Simulation summary

| Crystal | Space group | System | Method | Remark | Calculated smallest direct gap [eV] | measured |
|---|---|---|---|---|---|---|
| zinc-blende CuCl | F-43m | (110) surface, 5.8 Å film | HSEsol | doubtful: the cells may differ in a second way, such as a distortion that only some of them made, so their differences needn't come from the stated change | 3.180 | bulk CuCl (F-43m): band gap 3.4 eV |
| thortveitite-type magnesium diarsenate(110) surface | - | 15.5 Å thick film | HSE06@PBE | doubtful: differences from other cells or methods may come from unequal k-meshes, smearings or other settings | 5.044 | - |
| wurtzite aluminium phosphide | P6₃mc, no. 186 | - | DFT (LDA) | - | 2.368 | AlP (zincblende, F-43m): smallest direct gap 3.58 eV (300 K) |
| trigonal B₂NP(11-20) surface | P3m1, no. 156 | 7.2 Å thick film | hybrid DFT (HSE06) | - | 1.974 | - |
| fluorite calcium difluoride(111) surface | - | 12.6 Å thick film | HSE06@PBE | - | 8.995 | bulk CaF2 (Fm-3m): smallest direct gap 12.1 eV (far-UV reflectance) |
| orthorhombic Al₃P₂As(010) surface | Imm2, no. 44 | 11.8 Å thick film | HSE06@PBE | - | 2.365 | - |
| roquesite (copper indium disulfide) | - | (110) slab, 7.8 Å thick film | HSE03 | - | 1.553 | bulk CuInS2 (I-42d): band gap 1.57 eV |
| cubic trilithium arsenide (Li₃As) | Fm-3m, no. 225 | (110) slab, 19.5 Å thick film | PBE+D3(BJ) | - | 1.180 | - |
| AlSb | F-43m | (110) surface, 17.6 Å film | hybrid DFT (HSE06) | - | 1.950 | bulk AlSb (F-43m): smallest direct gap 2.3 eV |
| TiSnSe4 | P21/m | sheet, 2 layers | r²SCAN+rVV10 | - | 0.483 | - |
| triclinic manganese disulphide (MnS₂) | P-1, no. 2 | sheet, 2 layers thick | r²SCAN+rVV10 | doubtful | 0.594 | - |
| monoclinic InAlO₃(010) surface | Cc, no. 9 | 12.1 Å thick film | DFT (PBEsol) | - | 2.165 | - |